1T-palladium ditelluride; DFT-PBEsol; V/N: 23.9 A^3/atom [lab value: volume = 23.90 Å³/atom (113 K, diffraction)]